Simulation summary

* Pt4TiS3Se7 (P3m1), V_Se^0 defect (site 1 of 7), 45-atom cell, from the pure elements: DFT-r2SCAN (remark: doubtful: it includes the strain energy of another functional's geometry) E_f 1.7 eV
* NiCuSn4 (P4/mmm), In substituting for Sn, 1 in 16: PET-OMat-S (machine-learned potential) substitution energy -0.1 eV
* (110) Al2SiSe surface (I-42d), 6.0 Å film: DFT-PBEsol E_surf 0.8 J m⁻²
* FeSi-type ruthenium monosilicide (P213), Mo_Si defect, 1 in 16: MACE-MPA-0 (machine-learned potential) substitution energy 1.9 eV
* Sr4Bi2Sb (I-42d), neutral Bi vacancy, 28-atom cell, from the pure elements: DFT-r2SCAN E_f 0.6 eV
* cadmium monoxide (CdO) (Fm-3m), Ni_Cd defect, 1 in 16: HISS mean density of states in a window of roughly ±0.4 eV centred on EF 0.000 states/eV per atom, net spin magnetisation per cell 2 Bohr magnetons, maximum site-projected spin moment 1.788 Bohr magnetons
* Ga8N2As3PSb2 (C2): DFT-r2SCAN E_f -0.3 eV/atom
* MoCaSiO5 (C2/c), Al_Si defect, 1 in 4: DFT-PBEsol substitution energy -0.3 eV
* ordered Mg0.5Zn1.5SnO4 (C2/m), V_Sn^0 defect, 28-atom cell, from the pure elements: mBEEF (remark: doubtful: it includes the strain energy of another functional's geometry) E_f 9.7 eV
* Ti2NbCN2 (I4/mmm), (001) surface, 12.8 Å film: r²SCAN-L (remark: doubtful: it includes the strain energy of another functional's geometry) E_surf 1.4 J m⁻²
* Hf2Ti3Si4 (P21/c), Zr substituting for Hf, 1 in 8: DFT-HSE06 mean density of states in a window of roughly ±0.4 eV centred on EF 0.440 states/eV per atom
* NaScIn2Cl6 (R3), neutral Sc-on-In antisite (site 1 of 2), 30-atom cell: DFT-r2SCAN average outward displacement of the defect's nearest neighbors -0.472 Å, largest displacement of a host atom 0.941 Å
* NiCuO2 (C2/m): r²SCAN+rVV10 (remark: doubtful) magnetization M 0.2 μB/atom
* (100) Pd2ThGe2 surface (I4/mmm), 4.3 Å film: DFT-PBEsol work function 4.4 eV
* Sn2MnO2Cl2, S_Cl defect in a sheet, 1 in 10: AM05 (remark: not the ground state) calculated width of the largest electronic gap close to EF 0.711 eV, calculated HOMO-LUMO energy gap ΔEHL 0.000 eV
* NbIr3 (R-3m): AM05 mean density of states in a window of roughly ±0.4 eV centred on EF 0.437 states/eV per atom
* (11-20) AlInSrGe2 surface (P3m1), 4.4 Å film: HSE12s calculated VBM–CBM gap 0.8 eV
* NiCO5 (P1), two-dimensional structure, 1 layer: TASK (remark: doubtful: the run may have ended in a false, metastable or unconverged electronic or spin state) maximum site-projected spin moment 1.423 Bohr magnetons
* Ni2AuCu8 (C2/m), (001) surface, 5.5 Å film: DFT-r2SCAN mean density of states in a window of roughly ±0.2 eV centred on EF 0.488 states/eV per atom
* cubic K3Bi (Fm-3m), neutral Cu interstitial, 32-atom cell: DFT-PBEsol (remark: doubtful: the moment doesn't fit the electron count, so bands are partly filled on this k-mesh) net spin magnetisation per cell 0.503 Bohr magnetons, maximum site-projected spin moment 0.037 Bohr magnetons
* Fe2Ge (P-62m), (10-10) surface, 11.4 Å film: DFT-r2SCAN magnetization M 1.7 μB/atom
* Sc5AsSe4 (Immm), neutral Se-on-Sc antisite (site 2 of 3), 30-atom cell, from the pure elements: PET-OMat-S (machine-learned potential) E_f 2.0 eV
* (100) Cu5Au2Pd4 surface (C2/m), 12.8 Å film: optB88-vdW work function 4.9 eV
* Pb3Sn2HgTe6 (Pm), neutral H interstitial, 24-atom cell: DFT (LDA) mean density of states in a window of roughly ±0.4 eV centred on EF 0.224 states/eV per atom
* PdAuAl4 (P4/mmm): r²SCAN+D3(BJ)-ATM+SOC mean density of states in a window of roughly ±0.2 eV centred on EF 0.333 states/eV per atom
* (110) ZnPd3Mg2 surface (P4/mmm), 8.4 Å film: DFT-r2SCAN E_surf 1.3 J m⁻²
* PbIn2GeTe2 (Cm): rVV10 mixing energy relative to InGeTe and InPbTe in the R-3m structure 0.478 meV per atom
* CoMgLi2F6 (R3), Na_Li defect (6-fold site), 1 in 8: r²SCAN+rVV10 net spin magnetisation per cell 12 Bohr magnetons, maximum site-projected spin moment 2.692 Bohr magnetons
* Ti3C2N (Immm): SevenNet-0 (machine-learned potential) mean atomic volume 10 Å3/atom
* Y3Cu4Zn2 (C2/m), (110) surface, 11.6 Å film: BEEF-vdW work function 3.7 eV
* TaCo6Al5 (Cmmm): PBEsol+DMFT maximum PM-phase persistent d-shell moment 0.275 Bohr magnetons, maximum short-time (τ = 0) d-shell moment 1.375 Bohr magnetons
* discandium trisulfide (Sc2S3) (C2/c): DFT-HSE06 calculated VBM–CBM gap 1.9 eV; vs expt.: Sc2S3 (Fddd): band gap = 2.53 eV (powder, diffuse reflection spectroscopy)